tetragonal TiNbCN in P4/mmm by DFT-LDA -> mean density of states in a window of roughly ±0.2 eV centred on EF 0.367 states/eV per atom, average electron speed at the Fermi level 7.387 10⁵ m/s
Ti8C5 in R-3m, +3% biaxial strain in the (0001) plane, other dimensions held by r²SCAN -> mean density of states in a window of roughly ±0.4 eV centred on EF 0.488 states/eV per atom, energy difference ΔE with respect to the unstrained lattice 30.38 meV atom⁻¹, avg. in-plane stress (+ = tension) 12.48 GPa
tetragonal MnFe₃ in P4/mmm, +1% biaxial strain in the (100) plane by optB88-vdW -> magnetic moment per atom 1.78 μB per atom
Mn5C2 in C2/c, -1.5% biaxial strain in the (001) plane by MACE-MPA-0 (machine-learned potential) -> V/N 8.8 A^3/atom; vs measured: unstrained Mn5C2 (C2/c): volume 9.66 Å³/atom (298 K, diffraction)
hexagonal Ca₂Sc₂CAs₂ in P6̄m2 by HSE -> calculated Eg (direct) 0.178 eV
trigonal AgCuAl₂ in P3̄m1 by PET-MAD-S 1.6 (machine-learned potential) -> formation enthalpy 0.05 eV per atom
L12 ScPd3 in Pm-3m by AM05 (remark: doubtful: it includes the strain energy of another functional's geometry) -> formation enthalpy -0.85 eV per atom
hexagonal MgRh₆P₄ in P6̄m2, +2% biaxial strain in the (0001) plane, other dimensions held by DFT-LDA -> calculated energy band gap 0.00 eV
tetragonal AlNbO₄ (aluminum orthoniobate) in P4̄m2, at 6 GPa by mBJ (remark: doubtful) -> harmonic mean of the directional hole effective masses 1.200 m_e
trigonal LaYO₃ (lanthanum yttriate) in P3m1, +2% uniaxial strain along [11-20] by PET-OMAD-S+D3(BJ) (machine-learned potential) -> energy difference ΔE with respect to the unstrained lattice 2.217 meV atom⁻¹, uniaxial stress σ (positive in tension) 2.730 GPa
trigonal TiSi₃O₈ in P3m1, +1.5% biaxial strain in the (10-10) plane by GGA-PBEsol -> calculated energy band gap 4.13 eV
monoclinic Ta₃VS₁₀ in Pm by GGA-PBEsol -> harmonic mean of the directional hole effective masses 1.531 m_e
HfZrS3Se in P3m1 by r2SCAN+rVV10 -> effective mass of electrons 0.58 m_e
monoclinic AgCrP₂Se₆ in C2 by r2SCAN+rVV10 -> magnetic moment per atom 0.30 μB per atom
hexagonal ZrCo₆Ge₆ in P6/mmm, +3% biaxial strain in the (0001) plane by GGA-PBE -> mean density of states in a window of roughly ±0.4 eV centred on EF 0.790 states/eV per atom, energy difference ΔE with respect to the unstrained lattice 20.65 meV atom⁻¹, avg. in-plane stress (+ = tension) 8.090 GPa
trigonal Li₂BiGaO₄ in P3̄m1 by GGA-PBEsol (remark: doubtful) -> harmonic mean of the directional hole effective masses 2.025 m_e